Computed values

Zr5Te4 (I4/m) / GGA-PBEsol / volume per atom 24 Å³ per atom; vs experiment: volume 24.74 Å³/atom (293 K, diffraction)
orthorhombic HfCoGa2 (Cmcm, #63) / GGA-PBEsol / volume per atom 15 Å³ per atom; vs experiment: HfCoGa2 (I4mm): volume 15.17 Å³/atom (diffraction)
tetragonal CaLaSe2 (P4/mmm, #123), -1.5% equibiaxial strain in (001) / r²SCAN / volume per atom 27 Å³ per atom
monoclinic W4Pd5Pt3 (C2, #5) / GGA-PBEsol / volume per atom 15 Å³ per atom